LiIr2CuO6 in R3 (on the lattice of LiIr2AgO6) was studied in mBEEF, where its density of states within about 0.2 eV of the Fermi energy equals 0.632 states/eV per atom.

tetragonal Ag1 Pt6 Sc1 in P4/mmm ((001) plane strained biaxially by +1.6%) was studied in HSE, where its density of states within about 0.2 eV of the Fermi energy equals 0.790 states/eV per atom, its strain energy per atom equals 6.370 meV per atom and its mean in-plane stress σ∥ (positive = tensile) equals 3.565 GPa.

Within MS-B86bl, V3W5 in Im-3m (-1.2% uniaxial strain along [111]) is found to have a density of states within about 0.2 eV of the Fermi energy of 0.546 states/eV per atom.

Experiment gives unstrained Ni0.5Pt0.5 (alloy, Fm-3m) an ordered moment of 0.28 μB (for Ni, magnetic diffuse neutron scattering). orthorhombic Ni1 Pt1 in Amm2 (+0.5% strain applied along the [001] axis) was studied in GGA-PBEsol, where its density of states within about 0.2 eV of the Fermi energy equals 1.671 states/eV per atom, its near-EF spin polarization equals -64.05 %, its maximum spin magnetic moment on a single atom equals 0.790 Bohr magnetons, its strain energy per atom equals 0.246 meV per atom and its uniaxial stress σ (positive in tension) equals 1.113 GPa.

monoclinic Ag4 Au2 Ni1 Pt1 in Pm ((001) plane strained biaxially by +1.5%) was studied in GGA-PBEsol, where its density of states within about 0.2 eV of the Fermi energy equals 0.485 states/eV per atom, its strain energy per atom equals 5.450 meV per atom and its mean in-plane stress σ∥ (positive = tensile) equals 3.533 GPa.

Within WC, tetragonal Hf1 Zn1 Zr4 in P4/mmm is found to have a density of states within about 0.2 eV of the Fermi energy of 1.203 states/eV per atom.

Within rev-vdW-DF2, tetragonal Ga2 Mo3 in P4/mbm (at the lattice parameters of Mo3Al2) is found to have a density of states within about 0.2 eV of the Fermi energy of 0.763 states/eV per atom.

tetragonal Mn4 Ni5 in I4/mmm ((001) plane strained biaxially by -3%) was studied in GGA-PBEsol (remark: not the ground state), where its density of states within about 0.2 eV of the Fermi energy equals 0.964 states/eV per atom, its near-EF spin polarization equals 55.65 %, its maximum spin magnetic moment on a single atom equals 2.768 Bohr magnetons, its strain energy per atom equals 18.15 meV per atom and its mean in-plane stress σ∥ (positive = tensile) equals -9.191 GPa.

rhombohedral Co1 Ni1 Si2 Ta2 in R-3m was studied in r²SCAN+rVV10, where its density of states within about 0.2 eV of the Fermi energy equals 0.763 states/eV per atom.

monoclinic Ag1 Cu5 Ni2 in C2/m (uniaxial strain ∥ [001]: +3%, transverse dimensions constant) was studied in HSE, where its density of states within about 0.2 eV of the Fermi energy equals 0.253 states/eV per atom, its near-EF spin polarization equals -15.83 % and its maximum spin magnetic moment on a single atom equals 0.882 Bohr magnetons.

Within HSE06+D3(BJ), monoclinic Se2 Te1 Zr1 in Pm is found to have a density of states within about 0.2 eV of the Fermi energy of 0.046 states/eV per atom.

Within HSE, In2Se in Fmm2 (at 6 GPa) is found to have a density of states within about 0.2 eV of the Fermi energy of 0.245 states/eV per atom and an avg. Fermi velocity vF of 12.69 10⁵ m/s.

In2PSb in P-4m2 (at 4.5 GPa) was studied in GGA-PBEsol, where its density of states within about 0.2 eV of the Fermi energy equals 0.372 states/eV per atom and its avg. Fermi velocity vF equals 10.18 10⁵ m/s.

cubic Ir3 Ru1 in Pm-3m was studied in r²SCAN, where its density of states within about 0.2 eV of the Fermi energy equals 0.912 states/eV per atom and its avg. Fermi velocity vF equals 6.826 10⁵ m/s.

Within r²SCAN, tetragonal Ta1 Zn1 in P4/nmm is found to have a density of states within about 0.2 eV of the Fermi energy of 0.784 states/eV per atom and an avg. Fermi velocity vF of 4.489 10⁵ m/s.

monoclinic Fe1 S4 Ti2 in C2/m (at 2 GPa) was studied in optB88-vdW, where its density of states within about 0.2 eV of the Fermi energy equals 0.543 states/eV per atom.

tetragonal Mn1 Nb5 in P4/mmm (uniaxial strain ∥ [100]: +2%, transverse dimensions constant) was studied in LDA, where its density of states within about 0.2 eV of the Fermi energy equals 1.001 states/eV per atom.

Within r²SCAN, cubic F6 Ti1 Y1 in Fm-3m ((110) plane strained biaxially by +0.5%) (remark: doubtful: the run may have ended in a false, metastable or unconverged electronic or spin state) is found to have a density of states within about 0.2 eV of the Fermi energy of 0.935 states/eV per atom, a near-EF spin polarization of 100 %, a strain energy per atom of 0.256 meV per atom and a mean in-plane stress σ∥ (positive = tensile) of 0.731 GPa.

Within r²SCAN, IrMoO5 in Amm2 is found to have a density of states within about 0.2 eV of the Fermi energy of 0.245 states/eV per atom.

orthorhombic Co3 Fe2 Ni2 Pt1 in Cmmm was studied in MS0, where its density of states within about 0.2 eV of the Fermi energy equals 0.427 states/eV per atom, its near-EF spin polarization equals -31.72 % and its maximum spin magnetic moment on a single atom equals 2.988 Bohr magnetons.

rhombohedral Au4 Y1 Zn1 Zr2 in R-3m was studied in GGA-PBEsol, where its density of states within about 0.2 eV of the Fermi energy equals 0.700 states/eV per atom.

Within LDA, tetragonal Al1 Pd3 in I4/mmm is found to have a density of states within about 0.2 eV of the Fermi energy of 0.490 states/eV per atom and an avg. Fermi velocity vF of 5.025 10⁵ m/s.

La2AsBi in P4/mmm (on the lattice of Y2AsBi) was studied in GGA-PBEsol, where its density of states within about 0.2 eV of the Fermi energy equals 0.138 states/eV per atom, its GH equals 43.13 GPa, its Young's modulus (Voigt–Reuss–Hill average) equals 114.9 GPa, its C11 equals 173.6 GPa, its C12 equals 140.2 GPa and its C13 equals 27.97 GPa.

beta-ZrSi in Cmcm (-2% uniaxial strain along [001]) was studied in r²SCAN, where its density of states within about 0.2 eV of the Fermi energy equals 0.248 states/eV per atom, its avg. Fermi velocity vF equals 5.233 10⁵ m/s, its strain energy per atom equals 4.491 meV per atom and its uniaxial stress σ (positive in tension) equals -4.197 GPa.

Within r²SCAN, monoclinic Nb4 Ni1 in C2/m is found to have a density of states within about 0.2 eV of the Fermi energy of 0.920 states/eV per atom.

Within TPSS, Ni3In2Se2 shandite (+1% strain applied along the [1-100] axis) is found to have a density of states within about 0.2 eV of the Fermi energy of 0.542 states/eV per atom, a strain energy per atom of 0.394 meV per atom and a uniaxial stress σ (positive in tension) of 0.900 GPa.

Within GGA-PBEsol, cubic Sb1 Ta1 in P213 (at the lattice parameters of ScSb) is found to have a density of states within about 0.2 eV of the Fermi energy of 0.911 states/eV per atom.

CrPt5 in P4/mmm (+1% biaxial strain in the (001) plane) was studied in GGA-PBEsol, where its density of states within about 0.2 eV of the Fermi energy equals 1.281 states/eV per atom, its near-EF spin polarization equals 5.71 %, its volumetric magnetocrystalline anisotropy Kmc (positive for easy axis, negative for easy plane) equals 0.145 MJ/m³, its mL (most magnetic element) equals 0.014 Bohr magnetons, its strain energy per atom equals 3.411 meV per atom and its mean in-plane stress σ∥ (positive = tensile) equals 3.736 GPa.

orthorhombic Cu3 Pt1 in Pmm2 (-2% strain applied along the [010] axis) was studied in LDA+SOC, where its density of states within about 0.2 eV of the Fermi energy equals 0.354 states/eV per atom and its avg. Fermi velocity vF equals 5.653 10⁵ m/s.

Within rev-vdW-DF2, rhombohedral C1 Nb2 S2 in R-3m (-0.8% strain applied along the [11-20] axis) is found to have a density of states within about 0.2 eV of the Fermi energy of 0.309 states/eV per atom, a strain energy per atom of 0.817 meV per atom and a uniaxial stress σ (positive in tension) of -2.052 GPa.

Within GGA-PBEsol, monoclinic Mg2 Ti5 in C2/m (+1.5% strain applied along the [010] axis) is found to have a density of states within about 0.2 eV of the Fermi energy of 1.292 states/eV per atom, a strain energy per atom of 0.513 meV per atom and a uniaxial stress σ (positive in tension) of 0.897 GPa.

Within GGA-PBEsol, monoclinic Co2 Pd1 Sn4 in C2/m ((100) plane strained biaxially by +0.8%) is found to have a density of states within about 0.2 eV of the Fermi energy of 0.664 states/eV per atom, a strain energy per atom of 1.524 meV per atom and a mean in-plane stress σ∥ (positive = tensile) of 1.560 GPa.